DFT results

Sc3CuO in Pm-3m
functional: r²SCAN
formation energy from the elements: -1.37 eV/atom

Ti$_4$Re$_2$Co$_3$Be in P4/mmm, tetragonal
functional: r²SCAN
formation energy from the elements: -0.35 eV/atom

CaSc6Bi3 in P4mm
functional: r²SCAN
formation energy from the elements: -0.47 eV/atom

Pd$_4$InSn in Pmc2$_1$, orthorhombic
functional: r²SCAN
formation energy from the elements: -0.56 eV/atom

HgTh$_6$Te$_5$ in P4/mmm, tetragonal
functional: r2SCAN+rVV10
formation energy from the elements: -1.09 eV/atom

Fe$_5$Co$_4$Al in P4/mmm, tetragonal
functional: r²SCAN
formation energy from the elements: -0.19 eV/atom

CaCo$_2$O$_4$ in Cmcm, orthorhombic
functional: r²SCAN
formation energy from the elements: -1.79 eV/atom

Mn$_2$Fe$_3$Si in R-3m, rhombohedral
functional: r²SCAN
formation energy from the elements: -0.14 eV/atom

Y2Cu3Ga in Fmmm
functional: r²SCAN
formation energy from the elements: -0.37 eV/atom

D022 vanadium trialuminide
functional: r²SCAN
formation energy from the elements: -0.34 eV/atom
measured: formation enthalpy = -111 kJ/mol (at 298 K, by calorimetry)

BeIn4Ga2F8 in I-4m2
functional: r2SCAN+rVV10
formation energy from the elements: -2.11 eV/atom

Hf3N2 in R-3c
functional: r2SCAN+rVV10
formation energy from the elements: -1.62 eV/atom